DFT results

Sr3Pt2Sn4 (C2/m) / r2SCAN / interband part of Im ε(ω) at a photon energy of 0.5 eV 34 / interband part of Im ε(ω) at a photon energy of 0.75 eV 29 / interband part of Im ε(ω) at a photon energy of 1 eV 30 / interband part of Im ε(ω) at a photon energy of 1.25 eV 26 / interband part of Im ε(ω) at a photon energy of 1.5 eV 20 / interband part of Im ε(ω) at a photon energy of 2 eV 12
NiZn2 (P4/mmm) / r2SCAN / Ni–Zn nearest-neighbor distance 2.43 Å
Ti3Nb2Al3 (Immm) / r2SCAN / formation energy from the elements -0.3 eV per atom
Mg2Ni3Ga (R-3m) / r2SCAN / Fermi-level DOS projected onto Ni 3d orbitals (per eV per Ni atom) 0.44 / Fermi-level DOS projected onto Ga 4s orbitals (per eV per Ga atom) 0.039 / Fermi-level DOS projected onto Ga 4p orbitals (per eV per Ga atom) 0.27
LaN2 (C2/c) / r2SCAN / N–N nearest-neighbor distance 1.29 Å / La–N nearest-neighbor distance 2.38 Å
Rb2PbP2O7 (C2/c) / r2SCAN / P 3p PDOS per atom integrated over occupied states 1.1 / mean energy of the filled phosphorus 3p states measured from the valence band edge -5.10 eV / O 2p PDOS per atom integrated over occupied states 5.1 / mean energy of the filled oxygen 2p states measured from the valence band edge -2.77 eV
YAsO3 (P21/m) / r2SCAN shifted to the HSE06 gap / RI at 589 nm (6° from the c axis) 2.14 / refractive index nb at 589 nm 2.17 / refractive index at 589 nm nearly normal to the bc plane 2.21
Co5RhPt2 (I4mm) / r2SCAN / Co 3d PDOS per atom integrated over occupied states 7.6 / Co 3d-band center vs. EF (occupied states) -2.97 eV / Rh 4d PDOS per atom integrated over occupied states 8.3 / Rh 4d-band center vs. EF (occupied states) -3.05 eV / Pt 5d PDOS per atom integrated over occupied states 9.0 / Pt 5d-band center vs. EF (occupied states) -3.93 eV
Nb2VMn5B2 (P4/mbm) / r2SCAN / electric field gradient Vzz at Nb 2.96 ×10²¹ V/m² / asymmetry parameter η of the Nb EFG tensor 0.98 / magnitude of CQ(Nb) 22.9 MHz / highest pure quadrupole resonance frequency of niobium 3.50 MHz / electric field gradient Vzz at V -1.55 ×10²¹ V/m² / asymmetry parameter η of the V EFG tensor 0.00
La2AsBr2 (P-3m1) / r2SCAN+rVV10 / bulk resistivity times mean free path along the axis where the product is largest 941 ×10⁻¹⁶ Ω m²
YScAl2 (P4/mmm) / r2SCAN / Y 4d PDOS per atom integrated over occupied states 2.3 / Y 4d-band center vs. EF (occupied states) -2.13 eV / Sc 3d PDOS per atom integrated over occupied states 1.9 / Sc 3d-band center vs. EF (occupied states) -1.89 eV / Al 3p PDOS per atom integrated over occupied states 2.3 / Al 3p-band center vs. EF (occupied states) -2.53 eV
Ba2CuPuO6 (I4/m) / r2SCAN / electron band mass 10.00 m₀
Rb2Li2RhO4 (C2/m) / r2SCAN / electron effective mass along b 1.4 m₀ / electron eff. mass (8° off the (100) normal) 1.7 m₀ / electron effective mass at 8° from the c axis 10 m₀
CuMgF5 (Immm) / r2SCAN shifted to the HSE06 gap / direct absorption edge (α = 1 μm⁻¹) 3.98 eV / calculated energy difference ΔE (absorption onset minus band gap) 0.05 eV / direct absorption edge (α = 10 μm⁻¹) 4.09 eV / direct absorption coefficient at 589 nm 0.00 per μm / theoretical maximum power conversion efficiency of a 0.5 μm thick solar cell from direct absorption 0.0 %
GdNbO4 (I41/a) / r2SCAN / largest magnetic moment from the spin density integrated over an atomic sphere 6.89 μ_B
Te3Cl2 (P21/c) / r2SCAN+rVV10 / average volume per atom 31 Å3/atom; vs experimental value: volume = 30.26 Å³/atom (diffraction)